Calculated properties

compound & space group & case & functional & result & measured \\
\hline
PdAuAl2 & P-3m1 & - & HSE03 & electronic density of states near the Fermi level (within about 0.4 eV) 0.368 states/eV per atom & - \\
Nb$_{4}$SnC$_{3}$ & P6$_{3}$/mmc & - & PBEsol & electronic density of states near the Fermi level (within about 0.4 eV) 0.405 states/eV per atom & - \\
In2GaAs3 & C2/m & at 1 GPa & PBEsol & electronic density of states near the Fermi level (within about 0.4 eV) 0.325 states/eV per atom & - \\
La$_{3}$YAu$_{4}$Si$_{4}$ & C2/m & - & PBEsol & electronic density of states near the Fermi level (within about 0.4 eV) 0.536 states/eV per atom & - \\
Nb$_{2}$CoIrNi$_{8}$ & P$\bar{4}$m2 & under uniaxial strain of +1.6% in the [100] direction, other dimensions fixed & optPBE-vdW & electronic density of states near the Fermi level (within about 0.4 eV) 1.068 states/eV per atom; spin polarization P close to the Fermi level -25.61 %; highest spin magnetic moment among all atomic sites 1.459 μ_B & - \\
HfCo$_{2}$Ga & P4$_{2}$/mmc & - & r²SCAN & electronic density of states near the Fermi level (within about 0.4 eV) 0.376 states/eV per atom; spin polarization P close to the Fermi level 40.52 %; highest spin magnetic moment among all atomic sites 0.848 μ_B & - \\
W3VS8 & P-6m2 & on the lattice of W3VSe8 & rev-vdW-DF2 & electronic density of states near the Fermi level (within about 0.4 eV) 0.160 states/eV per atom; spin polarization P close to the Fermi level -32.58 %; highest spin magnetic moment among all atomic sites 0.799 μ_B & - \\
LiMnAs & P4/nmm & (100) biaxial strain, ε = -1% & PBEsol & electronic density of states near the Fermi level (within about 0.4 eV) 0.259 states/eV per atom; highest spin magnetic moment among all atomic sites 3.402 μ_B; strain-induced change in total energy 1.332 meV/atom; ⟨σ$_{∥}$⟩ (tension positive) -1.156 GPa & unstrained LiMnAs (tetragonal, antiferromagnetic, P4/nmm): ordered moment 3.72 μB (for Mn, 1.6 K, neutron powder diffraction) \\